Simulation summary

crystal	symmetry	system	measured	theory	remark	result
ordered Ti0.5Hf0.5WSi2	Pmm2, #25	+1.2% isotropic strain within the (001) plane	-	DFT-LDA	-	volume 15.2 Å³ per atom
Zr5CN4	R-3m	at 2 GPa	-	DFT (PBEsol)	-	change in volume -0.751 %
ordered TiSi0.5Ge0.5	Pmmm, #47	-	-	DFT (PBEsol)	-	lattice constant a 3.627 Å; lattice constant b 3.773 Å; lattice constant c 4.352 Å; density 5.479 g/cm³; mean distance to the nearest neighbour 2.617 Å; shortest distance from Si to its first shell of neighbours 2.617 Å
Zn3NiBr8	-	2D sheet	-	r2SCAN meta-GGA	-	mean distance to the nearest neighbour 2.585 Å; height between the outermost atoms 2.969 Å; lattice constant a 7.459 Å; mean distance from the Ni site to its 6 nearest neighbours 2.564 Å
CdHg2SeTe2	P3m1, #156	-	-	DFT (PBE)	-	computed band gap 0.00 eV
PtAu	Pm-3m, #221	-	-	r2SCAN meta-GGA	-	volume 16.6 Å³ per atom
ordered AlP0.25As0.25Sb0.5	P3m1, #156	at the lattice parameters of Ga4PAsSb2	-	DFT (PBE)	-	computed band gap 0.33 eV
CuO (cupric oxide)	P4/nmm, #129	-	CuO (monoclinic, C2/c): density 6.45 g/cm³ (293 K)	rev-vdW-DF2	-	density 5.592 g/cm³; mean distance to the nearest neighbour 1.946 Å; lattice constant a 3.839 Å; lattice constant c 3.205 Å; shortest distance from Cu to another atom 1.946 Å
HgMnTe2	Pmmm, #47	-	-	DFT (PBEsol)	-	magnetic moment 0.00 μB per atom
Mo4Se7S	-	sheet, +2% biaxial strain in its plane	-	DFT (PBEsol)	doubtful	ionization energy 5.44 eV
PbPtSe4	-	2D sheet, at the lattice parameters of SnPtSe4	-	DFT (PBE)	-	ionization energy 5.24 eV
Zr2HfO6	Immm, #71	-	-	SevenNet-0 (machine-learned potential)	-	volume 11.2 Å³ per atom
Ba2CuWO6	I4/mmm, #139	-	-	DFT (PBEsol)	doubtful	density of states within about 0.4 eV of the Fermi level 0.226 states/eV per atom; largest spin moment on one atom 0.613 μB
GdPr2Ga12	Immm, #71	-	-	PBE+U	-	lattice constant a 4.168 Å; lattice constant b 10.68 Å; lattice constant c 13.89 Å
GaAlNSb	Pmc21	-	-	DFT (PBEsol)	-	volume 18.2 Å³ per atom
HfSiO4 (hafnium silicate)	P2, #3	-	HfSiO4 (amorphous): band gap 6.0 eV	MS2	-	computed band gap 4.98 eV
fcc cobalt	-	-	Young's modulus 199.7 GPa (β (fcc), 298 K), C11 225 GPa (298 K); Co (P63/mmc): shear modulus 80 GPa (298 K)	DFT (PBEsol)	-	density of states at the Fermi level 1.180 states/eV per atom; mean Fermi velocity 3.755 10⁵ m/s; spin polarisation near the Fermi level -74.88 %; shear modulus (Hill average) 112.2 GPa; Young's modulus (Hill average) 291.1 GPa; elastic constant C11 327.6 GPa
SnZnGe2N4	Cm	-	-	HSE06 hybrid DFT	-	computed band gap 0.79 eV
ordered Sc0.6In0.2Al0.2N	Cm, #8	at the lattice parameters of Sc3GaAlN5	-	DFT (PBEsol)	-	computed band gap 0.83 eV
PbSiCTe	R3m, #160	pressurized to 2 GPa	-	r²SCAN+rVV10	-	change in volume -6.658 %
ScGa3C3	P6_3/mmc, #194	-	-	DFT (PBE)	-	elastic constant C33 242.6 GPa; elastic constant C44 107.0 GPa
Hf2VSe6	-	2D sheet, ε_biax = -0.5% in plane	-	WC	-	work function 5.50 eV
NiIn2S4	Fd-3m	-	-	DFT (PBEsol)	not the ground state	magnetic moment 0.20 μB per atom
La2ScAlO6	P4/mmm	-	-	DFT (PBE)	-	computed smallest direct gap 2.933 eV